DFT-LDA run on Sn2SSe (Cm) finished: heat of formation = -0.4 eV/atom
DFT (PBEsol) run on BaSrHfTiO₆ (Pmmm) finished: heat of formation = -3.3 eV/atom
PW91 run on Pd₄Co₂Si₃ (Amm2), ferromagnetic order (remark: doubtful: it includes the strain energy of another functional's geometry) finished: heat of formation = -0.5 eV/atom
WC run on MgTiO₃ (Pm3̄m) finished: heat of formation = -2.6 eV/atom; vs lab value: MgTiO3 (R-3): formation enthalpy = -1570 kJ/mol (298 K, Kubaschewski's thermochemical tables)